Within MEAM (force field), wurtzite AlN [P63mc] (+2.4% uniaxial strain along [11-20]) is found to have a volume per atom of 10.5 Å³/atom. In experiments on unstrained AlN (P63mc), the volume is 10.43 Å³/atom (diffraction).
cubic O₃SrTi was studied in PBE, where its volume per atom equals 12.3 Å³/atom. In experiments on O3SrTi (Pm-3m), the volume is 11.85 Å³/atom (diffraction).
Within PBEsol, C₅VZr₄ [R3̄m] is found to have a volume per atom of 11.9 Å³/atom.
Within PET-OMat-S (machine-learned potential), LiNaS₂ [P3m1] is found to have a volume per atom of 19.7 Å³/atom.
Within r2SCAN, Al₃N₄Sc [Pm3̄m] is found to have a volume per atom of 9.2 Å³/atom.
Hf₂Mo₃N₆W [P3m1] (at p = 4 GPa) was studied in PBEsol, where its volume per atom equals 10.3 Å³/atom.
CdMg₃O₄ [Pm3̄m] (at p = 3 GPa) was studied in LDA, where its volume per atom equals 10.2 Å³/atom.
As₆Ga₈PSb [Pmm2] (-1% (001) biaxial strain) was studied in GFN1-xTB (tight binding), where its volume per atom equals 24.2 Å³/atom.